compound, space group, case, experiment, functional, remark, refraction index, birefringence magnitude
chalcopyrite ZnSiAs2, I-42d, -, refractive index = 3.1 (experimental value quoted from a compilation), r²SCAN0, "of the electrons alone, at long wavelengths", 3.07, 0.0200
B2 caesium iodide, -, -, refractive index = 1.74 (infrared), r²SCAN+rVV10, "of the electrons alone, at long wavelengths", 1.79, 0.000
triclinic disilver dimolybdate, -, -, -, HSE06+D3, "of the electrons alone, at long wavelengths", 2.14, 0.169
cubic ferrous disulfide, -, -, refractive index = 3.07, DFT-PBE, "of the electrons alone, at long wavelengths", 4.52, 0.000
triclinic Ag₆Mo₁₀O₃₃, "P1̄, no. 2", -, -, RPBE, "it relaxed far from the starting structure; of the electrons alone, at long wavelengths", 1.83, 0.178
tetragonal LB4, "I4₁cd, no. 110", -, "refractive index = 1.5367 (single crystal, at 1529.58 nm, along c, 298 K), size of the birefringence = 0.055 (at 1014 nm)", DFT-HSE06, "of the electrons alone, at long wavelengths", 1.55, 0.0518
pyromorphite (lead chloride phosphate), -, structure relaxed with r2SCAN+rVV10, "refractive index = 2.058 (pyromorphite, at 589 nm), size of the birefringence = 0.012 (pyromorphite, at 589 nm)", DFT-r2SCAN, "of the electrons alone, at long wavelengths", 2.04, 0.00206
NiO, Fm-3m, on the r2SCAN+D3 structure, "refractive index = 2.37 (at 670.8 nm), size of the birefringence = 0.003 (at 590 nm, thin layer, single antiferromagnetic domain below Néel temperature, optic axis [111], approximate)", DFT-HSE06, "on the structure from r²SCAN+D3, of the electrons alone, at long wavelengths", 2.26, 0.000
monoclinic magnesium gallium sulfide, "C2/c, no. 15", structure relaxed with r2SCAN+rVV10, -, DFT-r2SCAN, "of the electrons alone, at long wavelengths", 2.29, 0.0658
orthorhombic dipotassium chromate, "Pnma, no. 62", -, "refractive index = 1.722 (tarapacaite, α, orthorhombic, single crystal, at 589 nm)", RPBE, "it relaxed far from the starting structure; of the electrons alone, at long wavelengths", 1.58, 0.00461
calcite (calcium carbonate), -, -, "refractive index = 1.6 (calcite, at 589 nm, single value), size of the birefringence = 0.172 (calcite, at 589 nm)", DFT-r2SCAN, "of the electrons alone, at long wavelengths", 1.62, 0.171
cubic scandium sesquioxide, -, r2SCAN-D4 optimized structure, refractive index = 1.994 (at 589 nm), DFT-r2SCAN, "of the electrons alone, at long wavelengths", 2.06, 0.000
B1 magnesium monoxide, -, -, refractive index = 1.7 (approximate), r²SCANh, "of the electrons alone, at long wavelengths", 1.71, 0.000
orthorhombic BaGd₂ZnO₅, "Pnma, no. 62", -, -, revPBE, "of the electrons alone, at long wavelengths", 2.18, 0.0322
rock-salt RbI, Fm-3m, -, refractive index = 1.6474 (at 589.3 nm), r²SCAN+rVV10, "of the electrons alone, at long wavelengths", 1.65, 0.000
rock-salt sodium fluoride, -, structure relaxed at the r²SCAN level, refractive index = 1.32 (visible spectrum), DFT-PBEsol, "on the structure from r²SCAN, of the electrons alone, at long wavelengths", 1.38, 0.000
cubic disodium molybdate, "Fd3̄m, no. 227", -, refractive index = 1.714, DFT-PBE, "of the electrons alone, at long wavelengths", 1.69, 0.000
defect stannite HgIn₂Te₄, -, structure relaxed with r2SCAN+rVV10, -, r²SCAN with spin-orbit coupling, "by independent particles and with the shift to HSE06's gap, at long wavelengths", 3.13, 0.0243
KI, Fm-3m, -, refractive index = 1.677 (rock-salt), revPBE+D3, "of the electrons alone, at long wavelengths", 1.68, 0.000
hardystonite (Ca₂ZnSi₂O₇), -, -, "refractive index = 1.6624 (hardystonite, at 589 nm, along c)", r²SCAN+D3, "of the electrons alone, at long wavelengths", 1.70, 0.00912
rhombohedral barium chromate(V), "R3̄m, no. 166", geometry: r2SCAN+U, -, r²SCAN+U with independent particles and G0W0's gap, at long wavelengths, 2.07, 0.0487
monoclinic samarium orthoniobate, "C2/c, no. 15", -, -, revPBE+D3, "of the electrons alone, at long wavelengths", 2.18, 0.113
B1 lithium chloride, -, -, "refractive index = 1.662 (NaCl type, at 589 nm, 291 K)", revPBE, "of the electrons alone, at long wavelengths", 1.68, 0.000
cubic sodium chlorate, "P2₁3, no. 198", -, "refractive index = 1.513 (at 656.3 nm, 298 K)", DFT (LDA), "of the electrons alone, at long wavelengths", 1.60, 0.000